Computed values

mBJ gives the point defect N_O in HZO (I4₁/a) (12.5% N-doped) a calculated largest eigenvalue gap in the neighborhood of the Fermi level of 3.051 eV and a calculated energy separation between the highest filled and lowest empty states of 3.051 eV.
HSE06 predicts that Y3ScO6 (R3) has a calculated largest eigenvalue gap in the neighborhood of the Fermi level of 6.214 eV and a calculated energy separation between the highest filled and lowest empty states of 6.214 eV.
PBEsol predicts that the point defect Sn_P in boron phosphide (Imm2) (biaxial ε∥ = -1.2% on (110), doping level 1/16) has a calculated largest eigenvalue gap in the neighborhood of the Fermi level of 0.484 eV and a calculated energy separation between the highest filled and lowest empty states of 0.000 eV. When undoped BP (F-43m) is measured, the band gap is 2.0 eV (300 K).
revPBE predicts that WMoSe3Te (P3m1) has a calculated largest eigenvalue gap in the neighborhood of the Fermi level of 0.734 eV and a calculated energy separation between the highest filled and lowest empty states of 0.734 eV.
HSE06@PBE gives GaBiO₃ (R3c) a calculated largest eigenvalue gap in the neighborhood of the Fermi level of 4.162 eV and a calculated energy separation between the highest filled and lowest empty states of 4.162 eV.
HSE06@PBE predicts that Li substituting for Na in nitratine (NaNO3) (R-3c) (1 in 8) has a calculated largest eigenvalue gap in the neighborhood of the Fermi level of 5.203 eV and a calculated energy separation between the highest filled and lowest empty states of 5.203 eV.
PBEsol predicts that InGaO3 (P1) has a calculated largest eigenvalue gap in the neighborhood of the Fermi level of 0.974 eV and a calculated energy separation between the highest filled and lowest empty states of 0.974 eV. Experimentally, InGaO3 (β-Ga2O3 type, C2/m) has a band gap of 3.3 eV (approximate).
HSE06@PBE predicts that MoW₃SSe₇ (P3m1) has a calculated largest eigenvalue gap in the neighborhood of the Fermi level of 1.196 eV and a calculated energy separation between the highest filled and lowest empty states of 1.196 eV.
HSE06 predicts that triclinic magnesium pyroborate has a calculated largest eigenvalue gap in the neighborhood of the Fermi level of 6.957 eV and a calculated energy separation between the highest filled and lowest empty states of 6.957 eV.
PBEsol predicts that the point defect Mg_Zn⁰ (next to 1 S and 3 Se) in Zn₂Mg₂S₃Se (P3m1) (cell size N_atoms = 32) has a calculated largest eigenvalue gap in the neighborhood of the Fermi level of 1.905 eV and a calculated energy separation between the highest filled and lowest empty states of 1.905 eV.
r2SCAN+rVV10 gives a neutral N interstitial in BN (F-43m) (32-atom cell) a calculated largest eigenvalue gap in the neighborhood of the Fermi level of 1.693 eV and a calculated energy separation between the highest filled and lowest empty states of 0.204 eV. In experiments on undoped BN (cubic, F-43m), the band gap is 6.5 eV (300 K).
PBEsol predicts that the point defect In_Sn in SnSiO₄ (Cmmm) (substituted fraction x = 1/4) has a calculated largest eigenvalue gap in the neighborhood of the Fermi level of 2.174 eV and a calculated energy separation between the highest filled and lowest empty states of 0.000 eV.